| crystal | space group | system | functional | remark | result | expt. |
|---|---|---|---|---|---|---|
| PdLaGeN | P4/nmm, No. 129 | - | r2SCAN | - | lattice constant a 3.980 Å; unit-cell edge length c 8.869 Å; theoretical density 7.847 g cm⁻³; average nearest-neighbour interatomic distance 2.158 Å; average distance between Pd and its 8 nearest neighbours 2.646 Å | - |
| δ-Pd2Al3 | P-3m1 | Hf substituting for Al (6-fold site), 1 in 27 | HISS | - | density of electronic states g(E) within roughly 0.4 eV on either side of the Fermi level 0.196 states/eV per atom | - |
| ZnHgMg2Se4 | I-42m, No. 121 | - | PET-OMat-S+D3(BJ) (machine-learned potential) | - | lowest ω_opt(Γ) (< 0 if imaginary) 38.01 cm⁻¹ | - |
| Sr4GeTeI2 | P2/m, No. 10 | point defect Ge_I^{0} (site 1 of 2), 32-site supercell | LDA | doubtful: the moment doesn't fit the electron count, so bands are partly filled on this k-mesh | calculated largest energy gap near the Fermi level 0.664 eV; calculated energy separation between the highest filled and lowest empty states 0.000 eV | - |
| Al2In3Ti3 | - | thin (10-10)-oriented layer, around 13 Å in thickness, indices relative to the ordered structure's axes, outermost Al exchanged for Ga | SOGGA | - | density of electronic states g(E) within roughly 0.2 eV on either side of the Fermi level 0.749 states/eV per atom | - |
| SnSi5 | Cmc2_1, No. 36 | point defect In_Si (site 2 of 5), 1/30 substitution | OFR2 | - | density of electronic states g(E) within roughly 0.4 eV on either side of the Fermi level 0.100 states/eV per atom | - |
| Ca2Sr3Ba4(0 1 0) surface | C2/m, No. 12 | thickness t = 6.7 Å | optB88-vdW | - | density of electronic states g(E) within roughly 0.2 eV on either side of the Fermi level 1.428 states/eV per atom | - |
| CoIr | P-6m2, No. 187 | - | PBEsol | - | density of electronic states g(E) within roughly 0.2 eV on either side of the Fermi level 1.410 states/eV per atom; avg. Fermi velocity vF 3.179 10⁵ m/s; spin polarisation of the electronic states near the Fermi level 16.22 %; largest on-site spin moment 1.504 μ_B | - |
| ZrTl2S3 | P2_1/m, No. 11 | point defect Sb_Zr, 1/4 substitution | PET-MAD-S 1.6 (machine-learned potential) | doubtful: it includes the strain energy of another functional's geometry | substitution energy E_sub 5.02 eV | - |
| PdFe4Hf | F-43m, No. 216 | - | PBEsol+DMFT | - | largest local d moment surviving at long times in the paramagnet 1.579 μ_B; largest unscreened (instantaneous) d-shell local moment 2.269 μ_B | - |
| CuPd2Sc(1 0 0) surface | I4/mmm, No. 139 | thickness t = 4.0 Å | BEEF-vdW | doubtful: it includes the strain energy of another functional's geometry | surface energy σ 1.49 J m⁻² | - |
| C3N | Cmmm, No. 65 | point defect V_N^{0}, 32-site supercell | rev-vdW-DF2 | doubtful: differences from other cells or methods may come from unequal k-meshes, smearings or other settings | largest on-site spin moment 1.915 μ_B | - |
| Al2NiCoIr2Zr2 | P-4m2, No. 115 | point defect Ag_Ni, 1/4 substitution | PBEsol | - | density of electronic states g(E) within roughly 0.4 eV on either side of the Fermi level 0.557 states/eV per atom; spin polarisation of the electronic states near the Fermi level 11.95 %; largest on-site spin moment 1.105 μ_B | - |
| Ga2RuCa(0 1 0) surface | Pnma, No. 62 | thickness t = 10.2 Å | PET-OMAD-S (machine-learned potential) | - | surface energy σ 1.12 J m⁻² | - |
| Sc4HfTiO10 | Cm | neutral Sc vacancy (site 3 of 4), 48-atom cell | PBEsol | - | total spin moment ms of the cell 2.952 μ_B; largest on-site spin moment 0.585 μ_B | - |
| In2Na2GeSe6 | Cc, No. 9 | point defect Na_In^{0} (site 2 of 2), 44-site supercell | BEEF-vdW | - | total spin moment ms of the cell 2.002 μ_B; largest on-site spin moment 0.286 μ_B | - |
| MnFeRh4Al2 | P4/mmm | Mg substituting for Mn, 1 in 4 | r2SCAN | - | density of electronic states g(E) within roughly 0.4 eV on either side of the Fermi level 0.201 states/eV per atom; spin polarisation of the electronic states near the Fermi level 36.84 %; total spin moment ms of the cell 31.39 μ_B; largest on-site spin moment 3.926 μ_B | - |
| Pd2HfMg | P6_3/mmc, No. 194 | point defect Cu_Pd, 1/16 substitution | PET-MAD-S 1.6 (machine-learned potential) | - | substitution energy E_sub 1.04 eV | - |
| AgTaS2(10-10) surface | P6_3/mmc, No. 194 | thickness t = 8.5 Å | r²SCAN+D3(BJ)-ATM | doubtful: it includes the strain energy of another functional's geometry | surface energy σ 1.21 J m⁻² | - |
| Mg2RuGa3 | R-3m | neutral Mg vacancy, 24-atom cell, from the pure elements | r2SCAN | - | defect formation enthalpy ΔHf 1.30 eV | - |
| Ta2NbTi2C5 | R-3m, No. 166 | point defect Mg_Ti, 1/8 substitution | r²SCAN+D3(BJ)-ATM | - | density of electronic states g(E) within roughly 0.4 eV on either side of the Fermi level 0.260 states/eV per atom | - |
| YAlO3 | Pnma | - | HSE06 | - | mean atomic volume 10.1 Å^3/atom | YAlO3 (P63/mmc): volume 12.34 Å³/atom (diffraction) |
| SnAu6In2Sb | Pmm2, No. 25 | - | r2SCAN | - | ΔHf -0.13 eV per atom | - |
| TiVS4 | I41md | - | optB86b-vdW+SOC | - | density of electronic states g(E) within roughly 0.4 eV on either side of the Fermi level 0.623 states/eV per atom | - |